When a free-standing 2D crystal of H<sub>2</sub>MgO<sub>2</sub> is calculated with DFT-r2SCAN, the ionization potential (IP) is 4.75 eV.
We ran PW91 on the Al<sub>3</sub>As<sub>2</sub>Sb (010) surface in Imm2, #44 (18.8 Å thick film) and found that its ionization potential (IP) is 4.90 eV.
We ran DFT-PBEsol on the (100) surface of SnGeO4 in Cmmm (9.7 Å film) and found that its ionization potential (IP) is 7.77 eV.
When the (010) surface of LaYSc2O6 in Cm (3.5 Å film) is calculated with DFT-PBEsol, the ionization potential (IP) is 5.24 eV.
We ran PBE+D3(BJ) on the (110) surface of stishovite (SiO2) in P42/mnm (8.8 Å film) and found that its ionization potential (IP) is 7.55 eV. Experiment gives SiO2 (amorphous) an ionisation energy of 9.4 eV.
We ran DFT-PBEsol on the AlGaPSb (11-20) surface in P3m1, #156 (4.1 Å thick film) and found that its ionization potential (IP) is 5.47 eV.
We ran LAK on a neutral missing Se atom (v<sub>Se</sub>) in a sheet of Al<sub>4</sub>S<sub>2</sub>SeTe (supercell size: 32 atoms) (remark: doubtful) and found that its ionization potential (IP) is 5.52 eV.
We ran DFT-PBEsol on the Pb<sub>5</sub>Se<sub>4</sub>Te (100) surface in C2/m, #12 (18.9 Å thick film) and found that its ionization potential (IP) is 4.48 eV.
We ran SCAN on the (010) surface of Sc3InN4 in P21/m (4.9 Å film) and found that its ionization potential (IP) is 3.81 eV.
We ran DFT-HSE06 on a free-standing 2D crystal of As<sub>2</sub>Te<sub>3</sub> in C2/m, #12 (1-layer-thick film) and found that its ionization potential (IP) is 5.05 eV.
When a free-standing 2D crystal of BrIS<sub>2</sub>Sb<sub>2</sub> in Pmn2<sub>1</sub>, #31 (1-layer-thick film) is calculated with PBE0@PBE (remark: doubtful: the step to a band edge, which was taken from another method's bands, may not hold here), the ionization potential (IP) is 6.50 eV.
We ran DFT-PBEsol on a free-standing 2D crystal of Bi<sub>2</sub>SeTe<sub>2</sub> and found that its ionization potential (IP) is 5.42 eV.
We ran DFT-PBE on the AlAs<sub>3</sub>In<sub>2</sub> (100) surface in I-4m2, #119 (4.3 Å thick film) and found that its ionization potential (IP) is 5.18 eV.
We ran DFT-r2SCAN on the NaPSn (11-20) surface in P6<sub>3</sub>mc, #186 (3.9 Å thick film) and found that its ionization potential (IP) is 3.94 eV.
When the orthorhombic O<sub>5</sub>V<sub>2</sub> (010) surface in Pmmn, #59 (17.5 Å thick film) is calculated with DFT-r2SCAN, the ionization potential (IP) is 6.90 eV.
We ran DFT-r2SCAN on the (11-20) surface of Mg2Zn3S5 in R3m (3.9 Å film) and found that its ionization potential (IP) is 6.60 eV.
We ran DFT-PBE on the (11-20) surface of Ga2NAs in P3m1 (7.3 Å film) and found that its ionization potential (IP) is 4.98 eV.
We ran DFT (LDA) on the wurtzite OZn (10-10) surface (5.6 Å thick film) and found that its ionization potential (IP) is 6.23 eV. Experiment gives it an ionisation energy of 7.82 eV ((10-10) face).
We ran DFT-PBE on the HfO<sub>4</sub>Zr (001) surface in P2<sub>1</sub>, #4 (15.9 Å thick film) and found that its ionization potential (IP) is 4.31 eV.
We ran DFT-PBE on a slab model of the (11-20) surface of AlBN<sub>2</sub> (approximately 9 Å thick, {110} in cubic notation, with antimony replacing the outermost nitrogen) and found that its ionization potential (IP) is 4.71 eV.
We ran rSCAN on the CdHgTe<sub>2</sub> (11-20) surface in P3m1, #156 (4.6 Å thick film) and found that its ionization potential (IP) is 5.65 eV.
When the (010) surface of Hg2Zn3SeTe4 in Imm2 (8.7 Å film) is calculated with PBE+D3, the ionization potential (IP) is 4.90 eV.
When the MgO<sub>2</sub>Zn (11-20) surface in P3m1, #156 (8.2 Å thick film) is calculated with WC, the ionization potential (IP) is 5.52 eV.
When a sheet of Bi2BrI5 in Cm (2 layers) is calculated with r²SCAN+D4 (remark: doubtful), the ionization potential (IP) is 6.79 eV.
When the wurtzite InSb (11-20) surface in P6<sub>3</sub>mc, #186 (9.4 Å thick film) is calculated with DFT (LDA), the ionization potential (IP) is 4.88 eV. In experiments on InSb (F-43m), the ionisation energy is 4.77 eV.
We ran DFT-PBE on the AlO<sub>4</sub>P (001) surface in P2<sub>1</sub>, #4 (13.5 Å thick film) and found that its ionization potential (IP) is 7.81 eV.
When a sheet of rhombohedral BiI3 in R-3 (2 layers) is calculated with r²SCAN+rVV10, the ionization potential (IP) is 6.65 eV. In the lab, BiI3 (R-3) shows an ionisation energy of 6 eV (film, ultraviolet photoelectron spectroscopy).
We ran DFT-PBEsol on the ilmenite-type O<sub>3</sub>TiZn (0001) surface (9.2 Å thick film) and found that its ionization potential (IP) is 6.50 eV.
We ran DFT-PBE on the Bi<sub>2</sub>O<sub>2</sub>Se (101) surface in I4/mmm, #139 (11.2 Å thick film) and found that its ionization potential (IP) is 4.56 eV. Experiment gives Bi2O2Se (I4/mmm) an ionisation energy of 5.1 eV (n-type, valence band level).
When the (001) surface of ferruccite (NaBF4) in Cmcm (10.4 Å film) is calculated with DFT-PBEsol, the ionization potential (IP) is 9.23 eV.
When the chalcopyrite CuInSe<sub>2</sub> (110) surface in I-42d, #122 (10.2 Å thick film) is calculated with DFT-r2SCAN, the ionization potential (IP) is 5.14 eV. Experiment gives CuInSe2 (I-42d) an ionisation energy of 5.65 eV (single crystal, (011) face, photoelectron spectroscopy).
When the (010) surface of Ga2AsP in Cm (5.9 Å film) is calculated with DFT-PBEsol, the ionization potential (IP) is 5.49 eV.